Simulation summary

Calculations on BaPdGe3 [I4mm] (-1% uniaxial strain along [110]) with optB88-vdW yield an electronic DOS in a window of about ±0.2 eV centered on the Fermi energy of 0.413 states/eV per atom, an energy difference ΔE with respect to the unstrained lattice of 0.643 meV per atom and an axial stress under uniaxial loading (tensile positive) of -0.884 GPa.
With DFT-PBEsol, we obtain for AuNb [Cmme, orthorhombic] an electronic DOS in a window of about ±0.2 eV centered on the Fermi energy of 0.601 states/eV per atom, an average Fermi velocity of 5.289 10⁵ m/s, a shear modulus (VRH average) of 36.93 GPa, a VRH Young's modulus of 103.9 GPa, a Poisson's ratio (Voigt–Reuss–Hill average) of 0.407 and a longitudinal wave velocity of the polycrystalline aggregate of 4.087 km/s.
Calculations on LaS4Sc3 [Pm-3m, cubic] (+1.5% biaxial strain in the (001) plane, other dimensions held) with HSE12 yield an electronic DOS in a window of about ±0.2 eV centered on the Fermi energy of 0.450 states/eV per atom, an energy difference ΔE with respect to the unstrained lattice of 7.174 meV per atom and an average in-plane normal stress (+ tensile, − compressive) of 3.676 GPa.
With HSEsol, we obtain for Ga2LaZr2 [I4/mmm, tetragonal] an electronic DOS in a window of about ±0.2 eV centered on the Fermi energy of 0.957 states/eV per atom.
With hybrid DFT (HSE06), we obtain for CuGeSr [P6_3/mmc, hexagonal] (+1.6% biaxial strain in the (11-20) plane, other dimensions held) an electronic DOS in a window of about ±0.2 eV centered on the Fermi energy of 0.442 states/eV per atom, an energy difference ΔE with respect to the unstrained lattice of 3.961 meV per atom and an average in-plane normal stress (+ tensile, − compressive) of 1.686 GPa.
Calculations on BPt3Zr [Pm-3m, cubic] with DFT (LDA) yield an electronic DOS in a window of about ±0.2 eV centered on the Fermi energy of 0.878 states/eV per atom.
Calculations on Hf2N4TiZr [Cmmm, orthorhombic] with LAK (remark: doubtful: the k-mesh, or the interpolation on it, may be too coarse) yield an electronic DOS in a window of about ±0.2 eV centered on the Fermi energy of 0.379 states/eV per atom.
With HLE17, we obtain for CuMgNiY [F-43m, cubic] an electronic DOS in a window of about ±0.2 eV centered on the Fermi energy of 0.675 states/eV per atom and an average Fermi velocity of 4.822 10⁵ m/s.
With HSE12, we obtain for Ga3Ge2Ti3Zn [P-62m, hexagonal] (on the lattice of Sc3ZnGa3Ge2) an electronic DOS in a window of about ±0.2 eV centered on the Fermi energy of 0.399 states/eV per atom.
Calculations on NbNi [P4/mmm, tetragonal] with DFT (LDA) yield an electronic DOS in a window of about ±0.2 eV centered on the Fermi energy of 0.935 states/eV per atom and an average Fermi velocity of 4.316 10⁵ m/s.
Calculations on alpha-Ti (+2.4% biaxial strain in the (10-10) plane) with DFT-PBEsol yield an electronic DOS in a window of about ±0.2 eV centered on the Fermi energy of 1.208 states/eV per atom, an average Fermi velocity of 2.593 10⁵ m/s, an energy difference ΔE with respect to the unstrained lattice of 12.10 meV per atom and an average in-plane normal stress (+ tensile, − compressive) of 4.444 GPa.
Calculations on δ′-NNb (+1.5% uniaxial strain along [1-100]) with TPSS yield an electronic DOS in a window of about ±0.2 eV centered on the Fermi energy of 0.203 states/eV per atom and an average Fermi velocity of 4.470 10⁵ m/s.
With TPSS, we obtain for ReTe2 [P-6m2, hexagonal] an electronic DOS in a window of about ±0.2 eV centered on the Fermi energy of 0.753 states/eV per atom.
With HISS, we obtain for InV2 [I4/mmm, tetragonal] (+1.5% uniaxial strain along [001]) an electronic DOS in a window of about ±0.2 eV centered on the Fermi energy of 0.390 states/eV per atom, an average Fermi velocity of 6.157 10⁵ m/s, an energy difference ΔE with respect to the unstrained lattice of 1.889 meV per atom and an axial stress under uniaxial loading (tensile positive) of 2.456 GPa.
Calculations on MnSb2 [Pnnm, orthorhombic] with optB86b-vdW yield an electronic DOS in a window of about ±0.2 eV centered on the Fermi energy of 0.463 states/eV per atom, a spin polarization near E_F of -66.51 % and a maximum site-projected spin moment of 1.083 μB. In the lab, MnSb2 (Pnnm) shows an ordered moment of 2.7 μB (for Mn, 4 K, powder neutron diffraction).
Calculations on CoBiS [Pmn21] (+0.75% biaxial strain in the (010) plane) with DFT (r2SCAN) yield an electronic DOS in a window of about ±0.2 eV centered on the Fermi energy of 0.266 states/eV per atom, an energy difference ΔE with respect to the unstrained lattice of 1.183 meV per atom and an average in-plane normal stress (+ tensile, − compressive) of 1.406 GPa.
With vdW-DF, we obtain for MoS6V2 [R-3, rhombohedral] an electronic DOS in a window of about ±0.2 eV centered on the Fermi energy of 0.686 states/eV per atom.
Calculations on TiPt2Se6 [P-3m1] (at 2 GPa) with DFT (r2SCAN) yield an electronic DOS in a window of about ±0.2 eV centered on the Fermi energy of 0.226 states/eV per atom.
With HLE17, we obtain for Au2Sb2Sn [R-3m, rhombohedral] an electronic DOS in a window of about ±0.2 eV centered on the Fermi energy of 0.459 states/eV per atom.
Calculations on B19 NbPt (-0.8% uniaxial strain along [001]) with hybrid DFT (HSE06) yield an electronic DOS in a window of about ±0.2 eV centered on the Fermi energy of 0.604 states/eV per atom, an average Fermi velocity of 5.090 10⁵ m/s, an energy difference ΔE with respect to the unstrained lattice of 1.043 meV per atom and an axial stress under uniaxial loading (tensile positive) of -2.798 GPa.
Calculations on AgAu2In2Ni [C2, monoclinic] (+3% biaxial strain in the (010) plane) with DFT (r2SCAN) yield an electronic DOS in a window of about ±0.2 eV centered on the Fermi energy of 0.401 states/eV per atom, an energy difference ΔE with respect to the unstrained lattice of 8.760 meV per atom and an average in-plane normal stress (+ tensile, − compressive) of 1.847 GPa.
Calculations on AlGa3La2Zn4 [C222, orthorhombic] with optB88-vdW (remark: doubtful) yield an electronic DOS in a window of about ±0.2 eV centered on the Fermi energy of 0.368 states/eV per atom.
With DFT (r2SCAN), we obtain for PtTi2 [I4/mmm, tetragonal] an electronic DOS in a window of about ±0.2 eV centered on the Fermi energy of 0.534 states/eV per atom, an average Fermi velocity of 5.229 10⁵ m/s, an intraband plasma frequency ω_p (isotropic average) of 5.144 eV, a basal-plane Drude plasma energy ħω_p of 5.600 eV, a bare c-axis plasma frequency ω_p,c of 4.083 eV and a product of resistivity and electron mean free path, averaged over directions of 10.56 10⁻¹⁶ Ω m².
Calculations on Sc2HfN [Immm] with hybrid DFT (HSE06) yield an electronic DOS in a window of about ±0.2 eV centered on the Fermi energy of 0.481 states/eV per atom and an average Fermi velocity of 3.815 10⁵ m/s.